* Cd2SeTe [R3m], neutral Te vacancy, 28-atom cell: GLLB-SC calculated widest gap near the Fermi level 1.790 eV, calculated gap between filled and empty levels 1.790 eV
* D022-Ga$_3$Ti, (100) surface plane, film thickness 3.8 Å: PBE work function 4.1 eV
* AlIn3P2As2 [P1]: HSE06 calculated band gap 1.5 eV
* OSn [Pmn2$_1$, orthorhombic], 2D sheet, layer count 2: r2SCAN+rVV10 calculated band gap 2.3 eV; vs measured: OSn (P4/nmm): optical gap = 4.2 eV (nanostructure, 1 layer, electron energy-loss onset)
* Ti5NbN6 [C2/m], (100) surface, 4.5 Å film: PBEsol surface energy 3.0 J/m2
* Li$_2$NbO$_6$Ta [R3, rhombohedral], neutral Nb monovacancy (V$_{Nb}$), 40-atom host supercell: PBEsol net spin moment of the cell 5 μB, largest spin moment on one atom 0.846 μB
* body-centered tetragonal OZn, (100) surface plane, film thickness 8.3 Å: PBEsol surface energy 0.7 J/m2
* Co$_4$MnNi$_3$ [P$\bar{4}$m2, tetragonal]: PBE formation energy 0.0 eV/atom
* 4H-SnSe2 [P63mc], sheet, 1 layer: PBE+D3(BJ) calculated smallest direct gap 1.131 eV; vs measured: bulk SnSe2 (CdI2 type, P-3m1): smallest direct gap = 1.62 eV (single crystal, 300 K, forbidden direct transitions, optical absorption edge)
* CuSScTe [Pmm2, orthorhombic], Ti dopant on a Sc site (Ti$_{Sc}$), substitution level 1/8: LDA (remark: doubtful: the moment doesn't fit the electron count, so bands are partly filled on this k-mesh) calculated gap between filled and empty levels 0.000 eV
* Zr3TaSi2Ge2 [Fmmm]: PET-OMAD-S (machine-learned potential) volume 18 Å³/atom
* ordered W$_{0.5}$Mo$_{0.5}$Se$_2$ [P$\bar{1}$, triclinic], Sb dopant on a Mo site (Sb$_{Mo}$), substitution level 1/4: PBE (remark: doubtful) net spin moment of the cell 1 μB
* MgHgSi2S5O [P1]: WC mean electron effective mass 0.19 m_e
* ordered Ge$_{0.5}$Si$_{2.5}$N$_4$ [R$\bar{3}$m, rhombohedral], S dopant on a N site (S$_{N}$) (next to 4 Si), substitution level 1/16: r2SCAN calculated widest gap near the Fermi level 1.561 eV, calculated gap between filled and empty levels 0.000 eV
* MnNiTe$_2$ [P$\bar{3}$m1, trigonal], (10$\bar{1}$0) surface plane, film thickness 7.0 Å: PBE mean distance to the nearest neighbour 2.628 Å, distance between the film's outermost nuclei 5.830 Å, shortest distance between two atoms 2.599 Å
* O$_4$TiV [Pmn2$_1$, orthorhombic], (100) surface plane, film thickness 5.6 Å: PBE+U (remark: doubtful: the result may owe much to the strain of another method's geometry) ionization energy 5.0 eV
* diamond cubic Si, (111) surface plane, 9.4-Å-thick slab passivated with hydrogen: PBEsol surface energy relative to the bulk and H2 molecules 0.159 J/m²
* body-centered cubic Nb, (001) surface plane, film thickness 8.2 Å: r2SCAN+SOC work function 3.5 eV; vs measured: work function = 4.02 eV (bcc, single crystal, (001) face)
* GeTi3O8 [C222]: r2SCAN calculated widest gap near the Fermi level 2.846 eV, calculated gap between filled and empty levels 2.846 eV
* MgNi$_2$O$_4$ [I4$_1$/a, tetragonal]: LDA (remark: doubtful) density of states within about 0.4 eV of the Fermi level 0.581 states/eV per atom, spin polarisation near the Fermi level 72.46 %, largest spin moment on one atom 0.709 μB
* ordered Sc$_{0.5}$In$_{0.5}$N, (010) surface slab, thickness ≈ 9 Å, Ga substituted for the outermost Sc: PBEsol ionization energy 4.7 eV
* InMg$_2$Zn [Imm2, orthorhombic]: PET-MAD-S 1.6 (machine-learned potential) energy of mixing from MgIn and MgZn in the P-6m2 structure 0.722 meV/atom
* LiIn [Pm-3m], (110) surface, 4.7 Å film: r2SCAN mean distance to the nearest neighbour 2.978 Å, distance between the film's outermost nuclei 3.180 Å, shortest distance between two atoms 2.978 Å
* Ge$_2$O$_6$Ti [C2, monoclinic]: r2SCAN volume 15 Å³/atom
* CHfOSr [R3m, rhombohedral]: r2SCAN calculated widest gap near the Fermi level 1.238 eV, calculated gap between filled and empty levels 1.238 eV
* ordered AlP$_{0.5}$As$_{0.5}$ [P1, triclinic]: r2SCAN hole mass (harmonic mean over directions) 0.314 m_e
* RhTe2 [Pa-3], (001) surface, 6.4 Å film: PBEsol density of states within about 0.2 eV of the Fermi level 0.883 states/eV per atom
* Mo4STe7 [P3m1], neutral Te vacancy (site 3 of 7), 36-atom cell, from the pure elements: r2SCAN (remark: doubtful: it includes the strain energy of another functional's geometry) formation energy 2.4 eV
* Ga$_4$SSe$_2$Te [P2/m, monoclinic]: GLLB-SC calculated band gap 1.4 eV
* CdNiSn$_2$ [P$\bar{3}$m1, trigonal], (10$\bar{1}$0) surface plane, film thickness 3.7 Å: PBE calculated band gap 0.0 eV
* rock-salt ClLi [Fm$\bar{3}$m, cubic], (110) surface plane, film thickness 14.3 Å: PBEsol calculated smallest direct gap 5.197 eV; vs measured: bulk ClLi (rock-salt, Fm-3m): band gap = 9.5 eV (approximate)
* N$_5$Sc$_4$Y [R$\bar{3}$m, rhombohedral], Si dopant on a N site (Si$_{N}$) (site 1 of 3), substitution level 1/15: RPBE (remark: doubtful: it includes the strain energy of another functional's geometry) substitution energy 6.3 eV